Simulation summary

We ran r2SCAN+rVV10, against HSE06's band edges on a Pb-on-Bi substitution in Bi5Y3O8I8 (space group Cmm2) and found that its depth of the impurity acceptor level above the top of the valence band is 0.40 eV and its depth ΔE of the deepest defect level from the closer of E_c and E_v is 0.40 eV.

We ran DFT-r2SCAN on CdCuLiGeS4 (space group Pc) and found that its density is 3.89 g/cc, its energy relative to the most stable decomposition products is 1 meV per atom and its cohesive energy per atom is 3.54 eV atom⁻¹.

We ran DFT-HSE06 on monoclinic WZnO4 and found that its calculated VBM–CBM gap is 4.4 eV.

When BiNb6Te (space group P4mm) is calculated with DFT-r2SCAN, the enthalpy of formation is -0.1 eV atom⁻¹.

We ran DFT-r2SCAN on Ta4Cu2NaO12 (space group Immm) and found that its calculated VBM–CBM gap is 0.0 eV.

We ran DFT-r2SCAN on TiGeO4 (space group Cmmm) and found that its modulus of rigidity is 134 GPa and its Young modulus is 338 GPa.

We ran DFT-HSE06 on Zn2Ca4As2Te3 (space group P-3m1) and found that its calculated VBM–CBM gap is 1.1 eV.

We ran r2SCAN+rVV10, against HSE06's band edges on N on O's site in Ge2O3 (space group R-3) and found that its acceptor ionisation energy (E_A − E_V) is 1.19 eV and its depth of the deepest energy level introduced by nitrogen is 1.19 eV.

We ran r2SCAN+rVV10 on SnHgAg2Te4 (space group I-42m) and found that its bulk elastic modulus is 44 GPa.

We ran PBE0 on BeAgNaSiS4 (space group I-4) and found that its calculated minimum direct energy gap is 5.01 eV, its density is 3.13 g/cc and its energy relative to the most stable decomposition products is 18 meV per atom.

We ran r2SCAN+rVV10 on Ta4GaSe9 (0001) (space group P3m1) and found that its surface energy σ is 0.1 J m-2.

We ran r2SCAN+rVV10 on Mg4TeSe3 (space group P3m1) and found that its modulus of rigidity is 15 GPa and its Young modulus is 42 GPa.

When MoO2 (space group I41/amd) is calculated with r2SCAN+U, the density is 5.47 g/cc, the energy relative to the most stable decomposition products is 146 meV per atom and the total DOS at the Fermi energy is 0.17 per eV per atom. Experimentally, MoO2 (rutile-type) has a density of 6.47 g/cm³.

We ran DFT-r2SCAN on Pt3CuO4 (space group Pm-3n) and found that its modulus of rigidity is 43 GPa and its Young modulus is 123 GPa.

When Al2GaIr3Sr (space group P4/nmm) is calculated with r2SCAN+rVV10, the bulk elastic modulus is 72 GPa.

We ran r2SCAN+rVV10 on Ac5RaSb2Te4 (space group P4/mmm) and found that its E_surf for the lowest-energy termination of the most easily formed face is 0.41 J m-2 and its work function of the most stable termination of the lowest-energy surface is 1.72 eV.

When ScGeTe (space group P4/nmm) is calculated with DFT-r2SCAN, the enthalpy of formation is -0.9 eV atom⁻¹.

When Al2CuRh (space group Fm-3m) is calculated with r2SCAN+rVV10, the enthalpy of formation is -0.7 eV atom⁻¹.

We ran DFT-HSE06 on InKSe2 (space group I4/mcm) and found that its calculated VBM–CBM gap is 2.6 eV. In the lab, InKSe2 (C2/c) shows an optical gap of 2.71 eV (at an unstated temperature, from a Tauc plot of absorption, on a film).

We ran DFT-r2SCAN on Na2Ge2O5 (space group P21/c) and found that its self-trapped hole (STH) binding energy is 1.04 eV and its self-trapped hole level depth is 2.31 eV.

When Al5MnAg8K2F28 (space group P2) is calculated with r2SCAN+rVV10, the density is 4.94 g/cc, the energy relative to the most stable decomposition products is 25 meV per atom and the cohesive energy per atom is 4.45 eV atom⁻¹.

We ran DFT-r2SCAN on AuPt5Ni26Ge31B (space group Pm) and found that its enthalpy of formation is -0.3 eV atom⁻¹.

When IrOs (space group Pmma) is calculated with DFT-r2SCAN, the volume is 14 Å³/atom.

We ran DFT-r2SCAN on the (20-1) surface of SrCa3Lu8O16 (space group Pm) (remark: may be polar) and found that its surface energy σ is 1.4 J m-2.